formula & symmetry & case & theory & remark & result & expt. \\
\hline
Mo$_3$TaS$_4$Te$_4$ & Pm & - & rev-vdW-DF2 & - & volume 22.1 Å³ per atom & - \\
Pt$_2$VTa$_5$ & P-4m2 & AFM, alternating (110) planes & r2SCAN & doubtful: it includes the strain energy of another functional's geometry & energy relative to the ferromagnetic start 51.65 meV per V atom & - \\
Zn$_3$N$_2$ & Fmmm & under uniaxial strain of -1.2% in the [001] direction & r2SCAN & - & longest distance from Zn to its first shell of neighbours 2.212 Å; mean transverse strain 0.319 % & - \\
Ag$_2$BaAs$_2$ & I4/mmm & under uniaxial strain of +1.6% in the [001] direction & r2SCAN & - & volume 23.6 Å³ per atom & unstrained Ag2BaAs2 (I4/mmm): volume = 23.02 Å³/atom (295 K, diffraction) \\